First-principles data

Task: estimate the PBEsol result for SrSc2HfO6 [R32].
Answer: average electron effective mass 0.50 m_e

Q: What does PET-OMat-S+D3(BJ) (machine-learned potential) give for Y2In3N5 [R-3m]?
A: The lowest q = 0 optical phonon frequency ν_opt (minus sign if imaginary) is 71.05 1/cm.

Q: What does B3LYP give for BiPO4 [P21/c] (fixed BiAsO4 cell)?
A: The calculated band gap E_g is 5.31 eV.
When unstrained BiPO4 (P21/c) is measured, the band gap is 4.49 eV (powder, diffuse reflectance).

Q: What does r²SCAN give for LaTaO4 [P2/c] (+1% [001] uniaxial strain, lateral dimensions fixed)?
A: The calculated band gap E_g is 4.43 eV.

Task: estimate the LDA result for 2H-SnS2 ((0001) biaxial strain, ε = +0.5%).
Answer: strain energy E_s 0.474 meV per atom and mean biaxial stress (tension positive) 0.745 GPa

Task: estimate the r²SCAN result for a 2D sheet of ScSbSeTe2 (biaxial strain ε_∥ = +2%).
Answer: mean nearest-neighbor separation 2.881 Å, distance between the outermost atomic planes 6.815 Å, distance from antimony to the closest atom in its first coordination shell 2.814 Å and longest Sb bond length in the first coordination shell 2.814 Å

Q: What does PBE give for NaScPBr [R3m]?
A: The lowest q = 0 optical phonon frequency ν_opt (minus sign if imaginary) is 68.80 1/cm, the orientationally averaged electronic relative permittivity ε_r,∞ is 6.536, the directionally averaged long-wavelength refractive index is 2.557 and the optical birefringence (extraordinary minus ordinary) is -0.587.

Q: What does PBE give for MnCu4In [P63mc]?
A: The net magnetic moment μ is 0.73 μB per atom.

Q: What does PBE give for VNbTa2Si2 [Amm2] (under an applied pressure of 6 GPa)?
A: The average DOS within approximately ±0.2 eV of the Fermi level is 0.525 states/eV per atom.

Task: estimate the rSCAN result for cubic Laves phase CaPt2.
Answer: calculated band gap E_g 0.00 eV

Task: estimate the GW (G0W0 from PBE) result for ordered Ge0.25Si0.75 [P3m1] ((0001) biaxial strain, ε = -1.2%).
Answer: calculated smallest direct gap 1.439 eV

Task: estimate the MACE-MPA-0 (machine-learned potential) result for Hf2Ti2VN5 [I4/mmm] (remark: without LO-TO splitting).
Answer: highest Γ-point phonon frequency 629 1/cm

Task: estimate the PBE0@PBE result for ordered Cd0.5Hg0.5S [R3m] (fixed MgHgS2 cell).
Answer: calculated smallest direct gap 1.789 eV

Task: estimate the PBEsol result for Si5C3Ge2 [Imm2] ((001) biaxial strain, ε = +2%).
Answer: cell volume per atom 14.1 Å3/atom

Q: What does r²SCAN give for Ti4V3N7 [C2/m] (+2% uniaxial strain along [100])?
A: The average DOS within approximately ±0.4 eV of the Fermi level is 0.473 states/eV per atom, the strain energy E_s is 4.685 meV per atom and the stress along the uniaxial loading direction (positive for tension) is 8.065 GPa.

Task: estimate the r²SCAN result for Ca2BiNbO6 [Amm2].
Answer: cell volume per atom 21.0 Å3/atom

Task: estimate the r²SCAN result for antiperovskite Fe3GaN [Pm-3m] (moments aligned ferromagnetically) (remark: doubtful: the average over energy may be far from the value at the Fermi level itself, and can even change the other way).
Answer: average DOS within approximately ±0.4 eV of the Fermi level 0.597 states/eV per atom

Task: estimate the PW91 result for GaAl2Sb3 [P3m1] (under an applied pressure of 2 GPa).
Answer: calculated band gap E_g 0.65 eV

Q: What does GFN1-xTB (tight binding) give for Al3P2As [P3m1] ((0001) biaxial strain, ε = +1.6%)?
A: The strain energy E_s is 4.760 meV per atom and the mean biaxial stress (tension positive) is 2.146 GPa.

Task: estimate the SevenNet-l3i5 (machine-learned potential) result for Mn2NAs [P-6m2].
Answer: bulk modulus K 277 GPa

Task: estimate the PBE+D3(BJ) result for B8N5P3 [P3m1].
Answer: average DOS within approximately ±0.4 eV of the Fermi level 0.131 states/eV per atom

Q: What does PET-OMAD-S (machine-learned potential) give for TiMo3 [R-3m]?
A: The bulk modulus K is 217 GPa.

Task: estimate the SCAN result for HfNbN2 [P-6m2].
Answer: cell volume per atom 11.1 Å3/atom

Q: What does WC give for a 2D sheet of ordered W0.5Mo0.5S2 (biaxial strain ε_∥ = +1%)?
A: The calculated band gap E_g is 1.49 eV.

Task: estimate the HSE06 result for TiSiC2 [P3m1] (-2.4% uniaxial strain along [1-100]).
Answer: calculated smallest direct gap 1.586 eV

Task: estimate the PBE result for BaCaNb2O6 [P4/mmm].
Answer: average DOS within approximately ±0.2 eV of the Fermi level 0.249 states/eV per atom

Q: What does r²SCAN give for cubic SrRuO3 [Pm-3m] (remark: doubtful)?
A: The maximum atom-resolved spin moment is 1.605 μB.
When SrRuO3 (Pnma) is measured, the ordered moment is 1.4 μB (for Ru, neutron powder diffraction).

Task: estimate the PBEsol result for LiVSe2 [R-3m].
Answer: cell volume per atom 17.9 Å3/atom

Task: estimate the r²SCAN result for ordered Cd0.5Zn0.5S [Ima2].
Answer: ΔH_f -0.86 eV per atom

Task: estimate the PBE result for half-Heusler HfNiSn [F-43m] (-3% uniaxial strain along [111]).
Answer: strain energy E_s 10.44 meV per atom and stress along the uniaxial loading direction (positive for tension) -5.847 GPa

Task: estimate the PET-MAD-S 1.6 (machine-learned potential) result for a sheet of W2MoS3Se3 (+3.6% uniaxial strain in its plane, at right angles to a shortest lattice vector, other dimensions held).
Answer: strain energy E_s 15.45 meV per atom and σ_2D (uniaxial, tensile positive) 4.291 N/m

Q: What does r²SCAN give for MoSeTe [P-6m2]?
A: The directional harmonic mean hole mass ⟨1/m_h*⟩⁻¹ is 0.998 m_e.